Simulation summary

r2SCAN gives CaY3In4 (space group R-3m, no. 166) a NN Y–In separation of 3.24 Å and a NN Ca–In separation of 3.27 Å. r²SCAN+U predicts that NaNiInCl6 (space group P-31c) has an E_VBM − E_VBM(opposite spin) of 0.12 eV and an opposite-spin conduction band edge above the CBM of 0.60 eV. r²SCAN+rVV10 gives P4O7Se (space group P-1, no. 2) a mean Bader charge on phosphorus atoms of 2.79 e, a mean Bader charge on oxygen atoms of -1.56 e and a mean Bader charge on selenium atoms of -0.23 e. When KVO3 (Pbcm) is measured, the volume is 15.87 Å³/atom (diffraction). r2SCAN gives KVO3 (space group Pbcm) a V/N of 16 A^3/atom.